Calculated properties

Measurements on NaF (Fm-3m) find a band gap of 11.9 eV.
Task: estimate the HSE06+D3 result for rock-salt NaF in Fm-3m.
Answer: calculated smallest direct band-gap energy Eg,dir 8.83 eV

Experiment gives Fe2BaSe3 (Pnma) a band gap of 0.25 eV (single crystal, 300 K, optical conductivity onset from reflectivity).
Q: What does B3LYP give for Fe₂BaSe₃ in Pnma?
A: The calculated smallest direct band-gap energy Eg,dir is 2.35 eV.

Experimentally, Sc2ZnS4 (Fd-3m) has a band gap of 2.1 eV (powder, 300 K, optical).
Task: estimate the r2SCAN0 result for Sc₂ZnS₄ in Fd-3m.
Answer: calculated smallest direct band-gap energy Eg,dir 2.52 eV

When GaAs (F-43m) is measured, the band gap is 1.4 eV (cubic, 298 K).
Task: estimate the LAK result for zinc-blende GaAs.
Answer: calculated smallest direct band-gap energy Eg,dir 1.05 eV

In the lab, CaSe (Fm-3m) shows a smallest direct gap of 4.9 eV (NaCl structure, 2 K, at X).
Q: What does HSE06+D3 give for rock-salt CaSe in Fm-3m?
A: The calculated smallest direct band-gap energy Eg,dir is 3.95 eV.

Experimentally, Mg2SiO4 (Pnma) has an optical gap of 7.5 eV (forsterite, single crystal, onset of absorption, possibly excitonic, band gap may be higher, optical transmission).
Task: estimate the G0W0@PBE result for forsterite (Mg₂SiO₄) (on the r2SCAN structure).
Answer: calculated smallest direct band-gap energy Eg,dir 8.00 eV

When Bi2O3 (β, tetragonal, P-421c) is measured, the band gap is 2.58 eV.
Task: estimate the rev-vdW-DF2 result for α-Bi₂O₃.
Answer: calculated smallest direct band-gap energy Eg,dir 2.43 eV

Experimentally, ThO2 (Fm-3m) has a band gap of 6.0 eV (fluorite).
Task: estimate the G0W0@r2SCAN result for fluorite ThO₂ (on the r2SCAN structure).
Answer: calculated smallest direct band-gap energy Eg,dir 7.13 eV